{"compound": "VRh8", "space_group": "I4/mmm", "method": "PET-OMAD-S (machine-learned potential)", "GH [GPa]": 165.4, "E_VRH [GPa]": 412.8, "stiffness matrix element C11 [GPa]": 511.7, "stiffness matrix element C12 [GPa]": 112.3, "stiffness matrix element C13 [GPa]": 193.9, "stiffness matrix element C33 [GPa]": 431.0}
{"compound": "C12H36Br2P4Tc", "space_group": "I-42m", "system": "at 2 GPa", "method": "rVV10", "lattice constant a [Å]": 9.095, "c-axis length [Å]": 11.48, "ρ_calc [g/cm3]": 1.965, "nearest-neighbor distance averaged over all atoms [Å]": 1.228, "smallest first-neighbour distance of hydrogen [Å]": 1.091, "longest H bond length in the first coordination shell [Å]": 1.099, "observed": "C12H36Br2P4Tc (I-42m) at ambient pressure: a = 9.477, c = 12.123 Å (150 K, X-ray diffraction)"}
{"compound": "C7H7ClO4", "space_group": "P-1", "system": "+4.5% biaxial strain in the (010) plane, other dimensions held", "method": "rVV10", "remark": "doubtful: the cell isn't fully relaxed", "conduction-band effective mass [m_e]": 9.04}
{"compound": "Zn4S2SeTe", "space_group": "R3m", "method": "AM05", "remark": "doubtful: it includes the strain energy of another functional's geometry", "ΔHf [eV per atom]": -0.42}
{"compound": "Li2ZnBr2I2", "space_group": "P1, triclinic", "method": "r²SCAN", "static k value": 5.3}
{"compound": "MgHf3N4", "space_group": "Pm-3m, cubic", "method": "PET-OMat-S (machine-learned potential)", "GH [GPa]": 168.5, "E_VRH [GPa]": 409.9, "stiffness matrix element C11 [GPa]": 507.4, "stiffness matrix element C12 [GPa]": 107.0, "stiffness matrix element C44 [GPa]": 150.2, "νH": 0.216}
{"compound": "MgHg3S4", "space_group": "R3m", "system": "+2% uniaxial strain along [1-100]", "method": "PBEsol+D3", "computed Eg [eV]": 0.16}
{"compound": "VPd2", "space_group": "Immm, orthorhombic", "system": "+1% equibiaxial strain in (010)", "method": "PBEsol", "mean density of states in a window of roughly ±0.2 eV centred on EF [states/eV per atom]": 0.837, "Fermi-surface average of vF [10⁵ m/s]": 3.913, "E_strained − E_unstrained [meV/atom]": 1.761, "average of the two in-plane principal stresses (tension taken as positive) [GPa]": 1.874}
{"compound": "MnBiO4", "space_group": "I41/amd, tetragonal", "system": "↑↓↑↓ spin order", "method": "PBEsol", "magnetic moment [μB/atom]": 0.00}
{"compound": "KTaO3", "space_group": "Pm-3m, cubic", "system": "(110)-plane biaxial strain: +2%, cell clamped out of plane", "method": "r²SCAN", "conduction-band effective mass [m_e]": 0.43, "observed": "KTaO3 (Pm-3m): electron mass 0.5 m_e (density-of-states, degenerate n-type, Schottky barrier tunnelling)"}
{"compound": "TaFe4Cd", "space_group": "F-43m, cubic", "method": "PBEsol+SOC", "mean density of states in a window of roughly ±0.2 eV centred on EF [states/eV per atom]": 0.713, "maximum local spin moment [μ_B]": 1.810, "maximum absolute local orbital moment [μ_B]": 0.061}
{"compound": "Fe2BiSbO8", "space_group": "Immm, orthorhombic", "method": "PBEsol", "lattice constant a [Å]": 6.355, "lattice constant b [Å]": 6.455, "c-axis length [Å]": 6.520, "ρ_calc [g/cm3]": 7.082, "nearest-neighbor distance averaged over all atoms [Å]": 1.927}